NiRh2 (space group Immm) | MACE-MPA-0 (machine-learned potential) (remark: without LO-TO splitting) | highest zone-center phonon frequency: 189 cm⁻¹
β-Si3N4, initial structure: P63 | DFT (PBE) | volume: 10.6 Å³ per atom [experimental value: volume 10.40 Å³/atom (295 K, diffraction)]
SiGeN2F2 (space group Cmmm), pressure: 4.5 GPa | HSE06@PBE | theoretical band gap: 2.84 eV
ScNbO4 (space group P-4m2) | MACE-MPA-0 (machine-learned potential) (remark: without LO-TO splitting) | highest zone-center phonon frequency: 613 cm⁻¹
TaNb2P3 (space group Immm) | DFT (PBE) | volume: 16.3 Å³ per atom
Hf2ZrTiO8 (space group Cmmm), (010) plane strained biaxially by -2.4% | DFT (PBEsol) | theoretical smallest direct gap: 2.773 eV
SnZnO2 (space group P4mm) | rev-vdW-DF2 (remark: doubtful) | hole mass (harmonic mean over directions): 1.853 m_e
ordered Mg0.5Zn0.5O (space group R-3m), +2.25% equibiaxial strain in (0001), other strain components zero | DFT (PBE) | hole mass (harmonic mean over directions): 1.215 m_e | energy relative to the unstrained cell: 11.04 meV/atom | mean in-plane stress, positive in tension: 7.893 GPa
InAlO3 (space group Cm), (001) plane strained biaxially by -1% | DFT (PBEsol) | energy relative to the unstrained cell: 1.557 meV/atom | mean in-plane stress, positive in tension: -1.956 GPa
CoNiCu4 (space group R-3m) | DFT-LDA | density of states within about 0.2 eV of the Fermi level: 1.215 states/eV per atom | spin polarisation near the Fermi level: -57.64 % | largest spin moment on one atom: 1.243 μB
SnS, isolated sheet, -1.5% in-plane biaxial strain | HSE06@PBE | electron affinity: 3.00 eV
MnFe5Se6 (space group P-3m1), (0001) plane strained biaxially by +2.4% | DFT (PBE) | density of states within about 0.4 eV of the Fermi level: 1.022 states/eV per atom | spin polarisation near the Fermi level: -18.89 % | largest spin moment on one atom: 3.183 μB
HfZrO4 (space group P-4m2), +2.4% uniaxial strain along [001] | HSE06@PBE | theoretical band gap: 6.38 eV
LiCu2F5 (space group Cmcm) | DFT (PBEsol) | longest distance from F to its first shell of neighbours: 2.118 Å
forsterite (Mg2SiO4) (space group Pnma), -0.8% uniaxial strain along [100] | rigid-ion Morse (force field) | energy relative to the unstrained cell: 0.305 meV/atom | uniaxial stress, positive in tension: -1.178 GPa
HfZrN (space group Cmmm), +1% [010] uniaxial strain | r2SCAN meta-GGA | volume: 15.8 Å³ per atom
rock-salt HfN | PBEsol+SOC | density of states within about 0.2 eV of the Fermi level: 0.309 states/eV per atom | mean Fermi velocity: 10.54 10⁵ m/s
rhombohedral Bi | WC (remark: doubtful) | density of states within about 0.4 eV of the Fermi level: 0.170 states/eV per atom
AlB2N3 (space group Cmc21), at 16 GPa | DFT (PBE) (remark: doubtful) | hole mass (harmonic mean over directions): 1.163 m_e
LuHf2Zr (space group Pmm2) | PET-OMat-S (machine-learned potential) | lowest optical phonon at the zone centre (negative if imaginary): 74.30 cm⁻¹
ordered CdS0.5Se0.5 (space group R-3m), (0001) plane strained biaxially by -0.8% | PBE+D3 (remark: doubtful: the average over energy may be far from the value at the Fermi level itself, and can even change the other way) | density of states within about 0.2 eV of the Fermi level: 0.109 states/eV per atom
InN (space group F-43m), -3% biaxial strain in the (001) plane | GFN1-xTB (tight binding) | lowest optical phonon at the zone centre (negative if imaginary): 435.5 cm⁻¹
HfTiZr2O8 (space group P-42m) | PET-OMAD-S (machine-learned potential) | volume: 10.7 Å³ per atom
TiN (space group P63/mmc), constrained to the MoN lattice | DFT (PBE) | density of states within about 0.4 eV of the Fermi level: 0.629 states/eV per atom